Calculated properties

- orthorhombic Fe2 O3 Zn1 (#22): r2SCAN+U compression modulus 126 GPa
- 3R-silver ferrite: r2SCAN+U compression modulus 149 GPa
- alpha-Ta5Si3 (I4/mcm): r²SCAN compression modulus 230 GPa
- AgAuZn2 (P4/mmm): r²SCAN compression modulus 121 GPa
- orthorhombic Ag4 Al3 As8 In1 K8 (#16): r2SCAN+rVV10 compression modulus 34 GPa
- Zr3Ni2CuSn3 (P3m1): r²SCAN compression modulus 126 GPa
- monoclinic Ga1 O3 Sc1 (#12): r²SCAN compression modulus 161 GPa
- tetragonal C4 Sc3 (#128): r²SCAN compression modulus 143 GPa [experimental value: bulk modulus 144 GPa]